DFT-r2SCAN predicts that Cd₄S₃Te (space group No. 156) (ε_biax = -3.6% in the (0001) plane) has a mean atomic volume of 26.6 Å³ per atom.
r²SCAN+D4 gives BiCl (space group No. 12) a mean atomic volume of 31.5 Å³ per atom.
DFT (LDA) predicts that Ru₆GeAs (space group No. 166) has a mean atomic volume of 13.6 Å³ per atom.
r²SCAN+rVV10 predicts that BiGe₂SbTe₅ (space group No. 156) has a mean atomic volume of 30.6 Å³ per atom.
DFT-PBEsol gives BaMnSb2 (space group I4/mmm) a mean atomic volume of 28.7 Å³ per atom. Measurements on BaMnSb2 (I4/mmm) find a volume of 31.22 Å³/atom (diffraction).
PBE+U gives ScCuS2 (space group P3m1) a mean atomic volume of 18.9 Å³ per atom. Experiment gives ScCuS2 (P3m1) a volume of 18.40 Å³/atom (diffraction).
PET-OMAD-S+D3(BJ) (machine-learned potential) gives antifluorite Li2S (space group Fm-3m) a mean atomic volume of 14.2 Å³ per atom. As measured, it has a volume of 15.62 Å³/atom (diffraction).
DFT-PBEsol predicts that NdC₃O₆H₃ (space group No. 160) has a mean atomic volume of 10.0 Å³ per atom. In experiments on it, the volume is 10.12 Å³/atom (296 K, diffraction).
DFT-PBEsol predicts that GeSi₄ (space group No. 160) has a mean atomic volume of 20.5 Å³ per atom.
PET-OMAD-S+D3(BJ) (machine-learned potential) predicts that Ga₅Al₃Se₈ (space group No. 156) has a mean atomic volume of 23.0 Å³ per atom.
SevenNet-l3i5 (machine-learned potential) gives MnSi₂ (space group No. 225) a mean atomic volume of 14.0 Å³ per atom.
MACE-MPA-0 (machine-learned potential) predicts that NaAg₂ (space group No. 227) has a mean atomic volume of 22.0 Å³ per atom. In experiments on it, the volume is 20.72 Å³/atom (diffraction).
DFT-PBEsol gives SnSi₄C₅ (space group No. 160) (ε_biax = +1.5% in the (10-10) plane) a mean atomic volume of 11.7 Å³ per atom.
DFT-PBE gives hexagonal NiSe (space group P63/mmc) (-2% biaxial strain in the (0001) plane) a mean atomic volume of 15.2 Å³ per atom. When unstrained NiSe (P63/mmc) is measured, the volume is 15.51 Å³/atom (diffraction).
PET-OMAD-S (machine-learned potential) gives ZrTiCu₂ (space group No. 38) (ε_biax = +0.8% in the (100) plane) a mean atomic volume of 15.5 Å³ per atom.
DFT-r2SCAN predicts that L21 NbRu₂Al has a mean atomic volume of 14.6 Å³ per atom. As measured, NbRu2Al (Fm-3m) has a volume of 14.43 Å³/atom (diffraction).